Computed values

At the HSE06 level, Ca3Ga2O6 (I4/mmm) shows a net moment of 0.0 μB/atom.

According to r2SCAN, YSc3O (P21/c) has a net moment of 0.0 μB/atom.

According to r²SCAN+rVV10, AlCd₂CuTe₄ (I-42m) has a net moment of 0.0 μB/atom.

According to r²SCAN+U, KNi₃O₁₁P₃ (P2₁/c) (remark: the magnetic order is undecided) has a net moment of 0.0 μB/atom.

In the lab, CrPt3 (Pm-3m) shows a saturation moment per atom of 0.63 μB (spontaneous magnetization). At the r2SCAN level, L12 CrPt3 (Pm-3m) (remark: the magnetic order is undecided) shows a net moment of 0.0 μB/atom.

According to r2SCAN, B₃Cr₂ (Cmcm) has a net moment of 0.0 μB/atom.

At the r2SCAN level, Ir₂La₂Mg (C2/c) shows a net moment of 0.0 μB/atom.

According to r²SCAN+rVV10, Bi₂OSr₄ (I4mm) has a net moment of 0.0 μB/atom.

At the r2SCAN level, Ni₃ScSi₂ (C2/m) (remark: the magnetic order is undecided) shows a net moment of 0.0 μB/atom.

According to r2SCAN, ordered Sr₀.₅Ca₀.₅ClF (P4/nmm) has a net moment of 0.0 μB/atom.

According to r²SCAN+rVV10, NaC₂H₃N₄·2H₂O (Pnma) has a net moment of 0.0 μB/atom.

According to r2SCAN, BeMoO4 (I-4) has a net moment of 0.0 μB/atom.

At the r²SCAN+rVV10 level, Ag₂SeO₄ (silver selenate) (Fddd) shows a net moment of 0.0 μB/atom.

At the r2SCAN level, BiAl(BO3)2 (C2) shows a net moment of 0.0 μB/atom.

According to r²SCAN+rVV10, c-sodium tetraselenophosphate has a net moment of 0.0 μB/atom.

According to r2SCAN, ordered MgTe₀.₂₅S₀.₇₅ (Pm-3m) has a net moment of 0.0 μB/atom.

According to r2SCAN, alpha-PbO2-type zinc fluoride has a net moment of 0.0 μB/atom.

According to r²SCAN+rVV10, monoclinic yttrium oxyhydroxide has a net moment of 0.0 μB/atom.

At the r2SCAN level, AuSiP (R3m) shows a net moment of 0.0 μB/atom.

At the HSE06 level, CuFeO3 (R-3) shows a net moment of 0.6 μB/atom.

According to r2SCAN, CaPt₄Si₂ (P4₂/mnm) has a net moment of 0.0 μB/atom.

At the r2SCAN level, Ca₂Se₃Y (P-3m1) shows a net moment of 0.0 μB/atom.

At the r2SCAN level, Ba2Sr(CO3)3 (P63mc) shows a net moment of 0.0 μB/atom.

According to r2SCAN, Ag2NiO2 (C2/m) (remark: the magnetic order is undecided) has a net moment of 0.0 μB/atom.

According to r2SCAN, YCu (Cmcm) has a net moment of 0.0 μB/atom.

At the r2SCAN level, GaMn₂Zn (I4/mmm) shows a net moment of 0.0 μB/atom.

At the r2SCAN level, MnS₂Sc₂Se₂ (Cm) shows a net moment of 0.0 μB/atom.

According to r2SCAN, B₄Ir₅Sr₂ (Fmmm) has a net moment of 0.0 μB/atom.

At the HSEsol level, ordered W₀.₅Mo₀.₅O₂ (P-1) shows a net moment of 0.0 μB/atom.

At the r2SCAN level, K₂PO₃F (potassium monofluorophosphate) (Pnma) shows a net moment of 0.0 μB/atom.

At the r2SCAN level, C₃Cr₂Ta₂ (R-3m) shows a net moment of 0.0 μB/atom.

At the LDA level, L10 HgTi (P4/mmm) shows a net moment of 0.0 μB/atom.